First-principles data

Q: What does r²SCAN give for MnH2 (manganese dihydride) in I4/mmm?
A: The energy relative to the most stable decomposition products is 11 meV per atom and the D(E_F) is 0.18 per eV per atom.

Task: estimate the GGA-PBE result for NiScP in P-62m.
Answer: cell volume per atom 14.1 Å³/atom

Q: What does r²SCAN+U give for orthorhombic bismuth chromite?
A: The calculated band gap is 2.41 eV.
Experiment gives BiCrO3 (monoclinic distorted perovskite, C2/c) a band gap of 1.4 eV (powder, soft X-ray emission and absorption).

Task: estimate the r²SCAN result for EuNa2SiO4 in I-42m.
Answer: cell volume per atom 13.0 Å³/atom